{"formula": "ordered ScTa0.5Nb0.5O4", "sg": "P2, monoclinic", "xc": "LDA", "computed band gap [eV]": 3.66}
{"formula": "SnHgSeTe", "sg": "Pmm2, orthorhombic", "case": "+4.5% axial strain along [010] at fixed cross-section", "xc": "PBEsol", "computed band gap [eV]": 0.00}
{"formula": "LaYO3", "sg": "P3m1, trigonal", "xc": "HSE06@PBE", "remark": "doubtful", "computed band gap [eV]": 5.91}
{"formula": "TiMoSi2", "sg": "Pmm2", "case": "-1.5% biaxial strain in the (001) plane", "xc": "r2SCAN", "computed band gap [eV]": 0.00}
{"formula": "ordered Mg0.5Zn0.5O", "sg": "P3m1, trigonal", "case": "+3% isotropic strain within the (0001) plane", "xc": "LDA", "computed band gap [eV]": 1.83, "experimental value": "Mg0.5Zn0.5O (alloy, P63mc): band gap 4.5 eV (film)"}
{"formula": "FeCo3", "sg": "P4/mmm, tetragonal", "case": "-1% isotropic strain within the (001) plane", "xc": "PBEsol", "computed band gap [eV]": 0.00}
{"formula": "antifluorite K2O", "case": "-1.6% uniaxial strain parallel to [111]", "xc": "LDA", "computed band gap [eV]": 2.39}
{"formula": "Hf2GeTiO8", "sg": "Pm, monoclinic", "case": "in the unit cell of Hf2ZrTiO8", "xc": "HSE06", "computed band gap [eV]": 4.59}
{"formula": "α-cristobalite GeO2", "xc": "PBE0@PBE", "computed band gap [eV]": 6.08, "experimental value": "GeO2 (rutile, P42/mnm): band gap 4.68 eV (10 K, optical absorption)"}
{"formula": "Sb2STe2", "sg": "P3m1, trigonal", "case": "-3.6% isotropic strain within the (0001) plane", "xc": "HSE03", "computed band gap [eV]": 0.00}
{"formula": "NiAs-type MoN", "sg": "P63/mmc", "case": "+1% uniaxial strain along [11-20]", "xc": "PBEsol", "computed band gap [eV]": 0.00, "experimental value": "unstrained MoN (hexagonal, ordered, P63mc): band gap 0 eV (a metal, no gap)"}
{"formula": "ordered Mg0.5Cd0.5S", "sg": "R3m, rhombohedral", "xc": "PBE", "computed band gap [eV]": 1.86}